Computed values

At the DFT (PBEsol) level, Cu2GeO3 [Cm] shows a density of 6.074 g/cm^3, an average nearest-neighbor distance of 1.841 Å, a length of lattice vector a of 5.398 Å, a b of 9.939 Å, a lattice constant c of 5.299 Å and a cell angle beta (conventional cell) of 107.6 degrees.
At the r2SCAN meta-GGA level, TiNb2Ru4Al [R-3m] (+2% biaxial strain in the (0001) plane) shows a length of lattice vector a of 4.455 Å, a lattice constant c of 21.17 Å, a density of 9.104 g/cm^3, an average nearest-neighbor distance of 2.635 Å, a smallest first-neighbour distance of aluminum of 2.650 Å and a d_max from Al to its first coordination shell of 2.723 Å.
According to BLYP, Mo3W [P2/m] has a density of states within about 0.2 eV of the Fermi energy of 0.625 states/eV per atom and a mean Fermi velocity ⟨vF⟩ of 7.030 10⁵ m/s.
According to GFN1-xTB (tight binding), zinc gallate spinel ((001) biaxial strain, ε = +1.5%) has a volume per atom of 12 Å^3/atom.
According to DFT (PBEsol), antiperovskite SnCa3O [Pm-3m] (+1.5% strain applied along the [111] axis) has a volume per atom of 22 Å^3/atom. Experiment gives unstrained SnCa3O (Pm-3m) a volume of 22.59 Å³/atom (diffraction).
According to r2SCAN meta-GGA, GaNi5P [P4/mmm] ((100) biaxial strain, ε = -1.6%) has a density of states within about 0.2 eV of the Fermi energy of 0.166 states/eV per atom, an energy difference ΔE with respect to the unstrained lattice of 6.045 meV per atom and an average in-plane stress (σxx + σyy)/2 (tensile > 0) of -5.570 GPa.
According to MACE-MPA-0 (machine-learned potential), IrZnLa2O6 [P21/c] (at a pressure of 2.5 GPa) has a volume per atom of 13 Å^3/atom.
At the HSE06 hybrid DFT level, ZrHfSr2P4 [Cmmm] (P2/m site ordering, fraction of unlike pairs = 62%) shows a calculated band-gap energy of 0.0 eV.
According to r2SCAN meta-GGA, Zn3Pt [I4/mmm] has a density of states within about 0.2 eV of the Fermi energy of 0.218 states/eV per atom, a mean Fermi velocity ⟨vF⟩ of 10.28 10⁵ m/s, a G_VRH of 57.17 GPa, a modulus of elasticity (Hill average) of 152.3 GPa, a single-crystal elastic constant C11 of 195.5 GPa and a single-crystal elastic constant C12 of 151.7 GPa.
At the HISS level, AuMn3Nb2 [P63/mmc] (remark: doubtful: it relaxed to a cell whose proportions differ from the given one's by over 8%) shows a density of states within about 0.4 eV of the Fermi energy of 0.581 states/eV per atom.
According to r2SCAN meta-GGA, Pd9Co2Mn [P4/mmm] (in the unit cell of MnCo2Ni9) has a bulk elastic modulus of 639 GPa.
According to rev-vdW-DF2, P [Pa-3] has a volume per atom of 33 Å^3/atom. As measured, P (Cmce) has a volume of 19.03 Å³/atom (293 K, diffraction).
According to PBEsol+D3(BJ), C20H28Cl2O4 [P21/c] has a calculated band-gap energy of 3.7 eV.
At the HISS level, AgAu8 [I4/mmm] shows a density of states within about 0.2 eV of the Fermi energy of 0.222 states/eV per atom.
At the r2SCAN meta-GGA level, Al8GaInAs4P6 [Pm] ((001) biaxial strain, ε = -1.5%) shows a volume per atom of 21 Å^3/atom.
According to PET-OMAD-S (machine-learned potential), Al3In4P4Sb3 [R3m] has a heat of formation of -0.2 eV atom⁻¹.